First-principles data

DFT (PBE) predicts that Li6PAs (P-6m2) (+4.5% biaxial strain in the (10-10) plane) has a cell volume per atom of 16.8 Å^3/atom.
PBEsol0 predicts that Hf3ZrO8 (Amm2) (remark: doubtful: it includes the strain energy of another functional's geometry) has a configurational energy (I-42m ordering taken as zero) of -0.082 meV atom⁻¹.
r2SCAN meta-GGA predicts that CdO (P42/mnm) (remark: doubtful: the gap is so narrow that the bands may be crossed or inverted) has a theoretical E_gap of 0.14 eV. When CdO (rocksalt, Fm-3m) is measured, the band gap is 0.84 eV (300 K, indirect).
r2SCAN meta-GGA gives TaNBr (P-3m1) a density of electronic states g(E) within roughly 0.4 eV on either side of the Fermi level of 0.513 states/eV per atom.
GW (G₀W₀@PBEsol) predicts that beta-disodium disulfide (P6₃/mmc) (+3% biaxial strain in the (0001) plane, other dimensions held) has a theoretical direct gap E_g,dir of 2.902 eV.
DFT (PBEsol) predicts that HfGeSi₂O₈ (Pmmm) has an E_f of -2.49 eV atom⁻¹.
EAM (force field) gives bcc copper an elastic modulus C11 of 131.5 GPa, an elastic modulus C12 of 145.8 GPa and an elastic modulus C44 of 80.77 GPa.
DFT (PBE) gives GaBaGeH (P3m1) (+4.5% biaxial strain in the (11-20) plane) a cell volume per atom of 23.3 Å^3/atom.
HSEsol predicts that SeS2 (C2) (P1 order with 67% unlike pairs) (remark: doubtful: it includes the strain energy of another functional's geometry) has an energy measured from that of the C2 ordering with an unlike-pair fraction of 67% of -0.055 meV atom⁻¹.
WC gives Nb₄As₂O (P-6m2) (on the lattice of Nb4P2O) a density of electronic states g(E) within roughly 0.2 eV on either side of the Fermi level of 0.408 states/eV per atom.
DFT (PBEsol) gives In2S2Se (Cc) (-3% biaxial strain in the (001) plane) a unit-cell parameter a of 11.19 Å, a lattice constant b of 6.491 Å, a c lattice constant of 7.132 Å, a crystal density of 5.550 g/cm3, a mean distance to the closest neighbouring atom of 2.537 Å and a shortest S nearest-neighbour distance of 2.510 Å.
PBEsol+U gives GdPtHgMg (F-43m) (at 3 GPa) a density of electronic states g(E) within roughly 0.2 eV on either side of the Fermi level of 0.564 states/eV per atom, a spin polarization around the Fermi energy of 0.41 % and a largest on-site spin moment of 6.926 μB.
DFT (PBE) predicts that ScInN2 (R-3m) (-1.5% uniaxial strain along [0001]) has an average lateral strain of 0.301 %.
DFT (PBE) gives Hg₆S₅Te (P3m1) (remark: doubtful) an E_f of -0.17 eV atom⁻¹.
DFT (PBEsol) gives V₃Li₃S₅Se (Cm) (-1.5% biaxial strain in the (001) plane) a cell volume per atom of 14.5 Å^3/atom.
PET-MAD-S 1.6 (machine-learned potential) gives Bi₂SnMg (R3m) an E_f of -0.04 eV atom⁻¹.
DFT (PBE) gives Nb₂ZrHfO₈ (P422) a density of electronic states g(E) within roughly 0.4 eV on either side of the Fermi level of 0.537 states/eV per atom.
DFT (PBEsol) predicts that PbSb2O6-type strontium metaantimonate (-3% uniaxial strain along [0001], other dimensions held) has a theoretical E_gap of 2.93 eV. In the lab, unstrained SrSb2O6 (P-31m) shows a band gap of 5.0 eV (powder, optical).
DFT-LDA gives Mo₂WNbSe₈ (Pmm2) (+3% biaxial strain in the (010) plane, other dimensions held) a theoretical E_gap of 0.00 eV.
DFT (PBEsol) predicts that MoTl₂O₆ (P-31m) has a cell volume per atom of 12.8 Å^3/atom.
DFT-LDA predicts that Al2NP (P3m1) (at 6 GPa) has a cell volume per atom of 14.0 Å^3/atom.
GW (G₀W₀@PBE) predicts that FeSi-type ruthenium monosilicide (P2₁3) (remark: doubtful: the step to a band edge, which was taken from another method's bands, may not hold here) has a theoretical direct gap E_g,dir of 0.560 eV. Measurements on it find a band gap of 0.26 eV (electrical transport).
DFT (PBE) gives Al₅Cu₃ (Pm) (-3.6% biaxial strain in the (001) plane, other dimensions held) a density of electronic states g(E) within roughly 0.2 eV on either side of the Fermi level of 0.281 states/eV per atom, a strain energy per atom of 31.59 meV atom⁻¹ and an average in-plane stress (σ_xx + σ_yy)/2 (tensile > 0) of -10.66 GPa.
r2SCAN meta-GGA predicts that ZnSnTe₂ (Cm) (remark: doubtful: it includes the strain energy of another functional's geometry) has an E_f of -0.25 eV atom⁻¹.
r2SCAN meta-GGA predicts that a sheet of WMoS4 (+0.5% biaxial strain in its plane) has a mean distance to the closest neighbouring atom of 2.409 Å, a thickness d from the bottommost to the topmost atom of 3.106 Å, a shortest W nearest-neighbour distance of 2.404 Å and a longest W bond length in the first coordination shell of 2.415 Å.
PBE+U gives Mn₃Pb₂O₈ (R-3m) an E_f of -1.73 eV atom⁻¹.
DFT (PBEsol) predicts that CdZnO₂ (P4/mmm) (remark: without LO-TO splitting) has a highest-frequency Γ mode without LO–TO splitting of 472 cm⁻¹.
r2SCAN meta-GGA gives B2 CuPd (Pm-3m) an average Fermi velocity of 4.331 10⁵ m/s, a Voigt–Reuss–Hill shear modulus of 49.64 GPa, a Hill-averaged Young's modulus of 135.9 GPa, an elastic modulus C11 of 195.7 GPa, an elastic modulus C12 of 162.1 GPa and an elastic modulus C44 of 98.55 GPa.
HSE06@PBE predicts that a 2D sheet of gallium monoselenide has a CBM depth below vacuum of 3.29 eV.
DFT (PBEsol) gives NaLuS2 (R-3m) (+1.5% uniaxial strain along [1-100]) (remark: without LO-TO splitting) a highest-frequency Γ mode without LO–TO splitting of 280 cm⁻¹.
r2SCAN meta-GGA predicts that PdRb₂F₆ (Fm-3m) has an E_f of -2.35 eV atom⁻¹.
r2SCAN meta-GGA predicts that CrZrN₂ (P-3m1) (on the lattice of ZrMoN2) has a total magnetic moment per atom of 0.65 Bohr magnetons per atom.